Calculated properties

crystal; symmetry; functional; mean atomic volume [Å³/atom]; measured
Hf3Pd3Bi2Sb; P-6; N12; 20; -
NbV5Ni2; P-4m2; SevenNet-0 (machine-learned potential); 14; -
Ni3PdCu2Sn2; Pn-3m; DFT (r2SCAN); 14; -
YSc8; I4/mmm; DFT (r2SCAN); 26; -
hexagonal Nb2Fe3Al; P63/mmc, #194; DFT (r2SCAN); 14; -
La2Ni4Sb2CN; C2/m; hybrid DFT (HSE06); 16; -
orthorhombic Ti5Ge; Cmmm, #65; PET-OMAD-S (machine-learned potential); 16; -
Pt2CuAl5; Cmmm; DFT (PBEsol); 15; -
orthorhombic SrIrSiGe2; Fmm2, #42; DFT (PBEsol); 19; -
Ti2SiWC4; Cm; DFT (r2SCAN); 12; -
cubic Ni4SnGeS8; F-43m, #216; DFT (r2SCAN); 17; -
tetragonal Ti3Nb2Ru5; P4/mmm, #123; DFT (r2SCAN); 15; -
orthorhombic AlGaBi2O8; Immm, #71; hybrid DFT (HSE06); 11; -
orthorhombic HfAl3; Fmmm, #69; MACE-MPA-0 (machine-learned potential); 17; -
Al2PAs; Pmn21; DFT (PBEsol); 22; -
monoclinic Bi3Te2Se2; C2/m, #12; PET-OMAD-S (machine-learned potential); 32; -
orthorhombic ZrTi2Ni4Ge4; Imm2, #44; DFT (r2SCAN); 14; -
rhombohedral In8NAs7; R3, #146; DFT (r2SCAN); 24; -
1T'-TaTe2; C2/m; rVV10; 28; volume 26.32 Å³/atom (diffraction)
hexagonal Hf2MnO3; P-62c, #190; DFT (r2SCAN); 12; -
rhombohedral Y2Pt6Si; R-3m, #166; DFT (PBEsol); 17; -
tetragonal MoCoNi2Si5; I-4m2, #119; PET-OMat-S (machine-learned potential); 14; -
monoclinic In2Bi2SSeTe4; Cm, #8; r2SCAN+D3(BJ); 31; -
Be3ZnTe4; P-43m; PET-MAD-S 1.6 (machine-learned potential); 24; -